crystal	space group	case	experiment	functional	remark	result
orthorhombic Ir3B2(010) surface	Fdd2	12.0 Å film	-	GGA-PBEsol	-	surface energy 2.99 J m-2
Zr2Ni12Si7	P-3	Cu substituting for Si (6-fold site), 1 in 14	-	MACE-MPA-0 (machine-learned potential)	-	substitution energy E_sub 1.62 eV
orthorhombic BaH2TeO2F4	Pmn2_1	Sb dopant on a Te site (Sb_Te), 1 in 4	undoped BaH2TeO2F4 (Pmn21): optical gap 5.9 eV	RS-DDH	doubtful	calculated widest DOS gap near the Fermi level EF 3.858 eV
orthorhombic Mo2STe3	Pmn2_1	-	-	PET-OMat-S (machine-learned potential)	doubtful: it includes the strain energy of another functional's geometry	ΔEf -0.40 eV atom⁻¹
rhombohedral Ga2SeS	R3m	two-dimensional crystal, 3 layers	-	DFT-LDA	doubtful	ionisation energy 6.02 eV
monoclinic Sr2Ta2O7(110) surface	C2/m	16.7 Å film	-	r2SCAN+D3(BJ)	-	ionisation energy 6.32 eV
rhombohedral CoPt3	R-3m	-	Co0.25Pt0.75 (Pm-3m): saturation moment per atom 0.61 μB	SOGGA	-	magnetic moment per atom 0.72 Bohr magnetons per atom
Fe3AlGe	-	(10-11) film, about 8 Å thick (on the ordered crystal's own axes), with In for the outermost Al	-	r²SCAN	-	near-Fermi-level density of states (DOS, window half-width ≈ 0.2 eV) 0.577 states/eV per atom; degree of spin polarisation around EF -25.18 %; max. atomic spin moment ms 2.724 μB